A-type dysprosium sesquioxide; r2SCAN meta-GGA (remark: without LO-TO splitting); ω_max(Γ) 515 1/cm [experiment: Dy2O3 (Ia-3): highest zone-centre phonon 589 cm⁻¹ (powder, Raman)]
GdLuO3 [Ibca]; r2SCAN meta-GGA; net magnetic moment μ 0.0 μB/atom
HfZrRuPtSb2 [Pmm2], (010)-oriented surface; r2SCAN meta-GGA; vacuum work function 3.9 eV
Ca4Ga6O13 [I-43m]; a learned potential, at 300 K with vibrations, on a structure that the potential relaxed and DFT didn't; MLIP atomic volume at 300 K with phonon contributions 15.79 Å³ per atom
Sm3Au3Bi4 [I-43d]; r2SCAN meta-GGA; ρ 11.77 g/cc; energy relative to competing phases -41 meV atom⁻¹
Pd3RuO8 [R-3m]; r2SCAN meta-GGA; G-modulus 40 GPa; Young's modulus E 105 GPa
Cu2MgPtO4 [P2/m]; r2SCAN+U; net magnetic moment μ 0.0 μB/atom
GaAl6Sb7 [R3]; r2SCAN meta-GGA; bulk elastic modulus 55 GPa
bismuth pyrotitanate [Ima2]; r2SCAN+rVV10; net magnetic moment μ 0.0 μB/atom
VAg4Au4 [I4/mmm]; r2SCAN meta-GGA; G-modulus 25 GPa; Young's modulus E 71 GPa
Mg3Ni20B6 [Fm-3m]; DFT (PBEsol); cell volume per atom 10 Å³ per atom [experiment: volume 10.18 Å³/atom (diffraction)]
Zn7Mn9S16 [P-4]; r2SCAN meta-GGA; E_form -1.0 eV/atom
Cu2MgZrO4 [C2/m]; r2SCAN meta-GGA; bulk elastic modulus 132 GPa
Zr10Co9CuSn2Bi8 [P-4], temperature: 900, bands: hse06, carriers: electrons, doping: 19; phonons at Γ and the response to a field (r2SCAN); static relative permittivity supplied to AMSET 28.6; effective polar optical phonon energy 32 meV
Ca4Ti2Ta3N9 [P-3m1]; r2SCAN meta-GGA; E_form -1.5 eV/atom
Sr2Pt [I4/mcm], (110)-oriented surface; r2SCAN meta-GGA; surface formation energy 0.5 J/m2